DFT results

Q: What does r2SCAN+U give for double perovskite Ba2NiOsO6?
A: The V/N is 13 Å3/atom.
Experiment gives Ba2NiOsO6 (P-3m1) a volume of 13.36 Å³/atom (diffraction).

Task: estimate the r²SCAN result for Na2CdSe2 (Ibam).
Answer: theoretical density 3.99 g/cm^3, formation energy ΔEcp relative to the most competing phases 35 meV per atom and E_coh 2.71 eV atom⁻¹

Task: estimate the PBE result for MnFeGe (P4/nmm).
Answer: ΔHf -0.1 eV atom⁻¹

Q: What does r2SCAN+U give for Rb3NiF5 (P4/mmm)?
A: The magnetic moment is 0.0 μB per atom.

Q: What does r2SCAN+U give for monoclinic iron tetrapolyvanadate (P2_1/c, #14)?
A: The G is 28.7 GPa and the modulus of elasticity is 71 GPa.

Q: What does HSEsol give for orthorhombic Na2GeN2 (Ibam, #72)?
A: The ΔHf is -0.2 eV atom⁻¹.

Q: What does r²SCAN give for rhombohedral K2TlSbI6 (R3, #146)?
A: The magnetic moment is 0.0 μB per atom.

Q: What does HSE06 give for orthorhombic CsVO2F2 (Amm2, #38)?
A: The theoretical minimum vertical gap between the valence and conduction bands is 4.61 eV.